CsNaCd8Bi6 (space group Pmmm, #47) | GGA-PBE | volume per atom 33.6 Å^3/atom
Ta3Ru2Rh2Co5 (space group Pmm2, #25), -3% biaxial strain in the (001) plane | MACE-MPA-0 (machine-learned potential) | volume per atom 13.0 Å^3/atom
anti-Ruddlesden-Popper Ca4Sb2O (space group I4/mmm), -1% biaxial strain in the (001) plane | PBE+D4 | volume per atom 25.1 Å^3/atom; vs experiment: unstrained Ca4Sb2O (I4/mmm): volume = 25.53 Å³/atom (diffraction)
WSTe (space group R3m, #160) | r2SCAN+rVV10 | volume per atom 21.4 Å^3/atom
rocksalt potassium hydride | PBE+D3 | volume per atom 22.4 Å^3/atom; vs experiment: volume = 23.15 Å³/atom (diffraction)
Ta5C2N3 (space group R-3m, #166) | GGA-PBE | volume per atom 11.0 Å^3/atom
MoN (molybdenum mononitride) (space group P63/mmc, #194), +0.8% uniaxial strain along [11-20] | GGA-PBEsol | volume per atom 9.9 Å^3/atom; vs experiment: unstrained MoN (P63mc): volume = 10.01 Å³/atom (diffraction)
sigma-Ta2Al (space group P42/mnm, #136), -0.5% uniaxial strain along [110] | GGA-PBEsol | volume per atom 16.7 Å^3/atom
SnGe (space group Pmma, #51), -1.6% uniaxial strain along [100] | GGA-PBEsol | volume per atom 28.4 Å^3/atom
rocksalt hafnium(IV) carbide | revPBE | volume per atom 12.7 Å^3/atom
MgCdHgSe3 (space group P3m1, #156) | GGA-PBEsol | volume per atom 27.7 Å^3/atom
CuCr4AlTe8 (space group F-43m, #216), -2.4% uniaxial strain along [110] | MACE-MPA-0 (machine-learned potential) | volume per atom 26.3 Å^3/atom
YScInN3 (space group Imm2, #44) | r²SCAN | volume per atom 13.0 Å^3/atom
TaNbSe5 (space group Amm2), at 0.5 GPa | GGA-PBE | volume per atom 28.9 Å^3/atom
SC16 GaAs (space group Pa-3) | revPBE | volume per atom 22.9 Å^3/atom; vs experiment: GaAs (F-43m): volume = 22.59 Å³/atom (diffraction)
Cd3SeTe2 (space group P3m1, #156) | GGA-PBEsol | volume per atom 32.3 Å^3/atom